Compound, Symmetry, System, experiment, Theory, Remark, Result
Zn3Al, R-3m, under biaxial strain of -1.5% in the (0001) plane, -, GGA-PBEsol, "doubtful: the k-mesh, or the interpolation on it, may be too coarse", E(ε) − E(0) 0.942 meV atom⁻¹; avg. in-plane stress (+ = tension) -0.315 GPa
ZrHfCa2Sb2P2, P2/m, -, -, PET-MAD-S 1.6 (machine-learned potential), -, VRH shear modulus G 45.18 GPa; isotropic Young's modulus in the Voigt–Reuss–Hill (VRH) scheme 110.9 GPa; largest normal-mode wavenumber at the simulation cell's Brillouin-zone center 266.3 cm⁻¹; ΔH_mix relative to Ca2HfZrSb4 (P2/m) and Ca2HfZrP4 (P2/m) 101.6 meV atom⁻¹; ν (Hill average) 0.227; aggregate compressional wave velocity V_P 4.810 km/s
Y2ScAg3O6, C2/m, -, -, vdW-DF2, -, electron effective mass m* 0.60 m₀
Pd2YMg2, I4/mmm, -, -, r²SCAN, -, cell length a 4.038 Å; lattice parameter c 12.34 Å; density 5.785 g cm⁻³; mean nearest-neighbour (NN) spacing 2.758 Å
PbSrF6, R-3, -, -, r²SCAN, -, calculated lowest direct bandgap 4.680 eV
AuNCO, Cmcm, -, -, PBEsol+D3(BJ), without LO-TO splitting, ω_max(Γ) 2152 cm⁻¹
Cd2MgSe2Te, Cm, -, -, HSE, -, calculated bandgap 1.91 eV
WMoGa2O8F2, P-4m2, -1.6% axial strain in the [100] direction, -, r²SCAN, -, lowest optical-branch frequency at the BZ center (negative for an imaginary mode) -92.57 cm⁻¹
TiTaGe2Si2, C2/m, -, -, AM05, -, electronic DOS in a window of about ±0.2 eV centered on the Fermi energy 0.490 states/eV per atom
Ba5SrB2P2O6, P-6m2, -, -, GGA-PBEsol, -, VRH shear modulus G 30.30 GPa; isotropic Young's modulus in the Voigt–Reuss–Hill (VRH) scheme 75.30 GPa; largest normal-mode wavenumber at the simulation cell's Brillouin-zone center 1205 cm⁻¹; ΔH_mix relative to Sr3BPO3 (P63/mmc) and Ba3BPO3 (P63/mmc) 0.392 meV atom⁻¹; ν (Hill average) 0.243; aggregate compressional wave velocity V_P 4.344 km/s
15R-ZnS, -, -, "volume 19.85 Å³/atom (15-layer polytype, diffraction)", PET-OMat-S+D3(BJ) (machine-learned potential), -, cell volume per atom 19.5 Å³/atom
NdTeSe2O, P4/nmm, -, -, SevenNet-l3i5 (machine-learned potential), -, VRH shear modulus G 21.39 GPa; isotropic Young's modulus in the Voigt–Reuss–Hill (VRH) scheme 57.22 GPa; c11 106.4 GPa; c12 59.37 GPa; c13 31.76 GPa; c33 81.91 GPa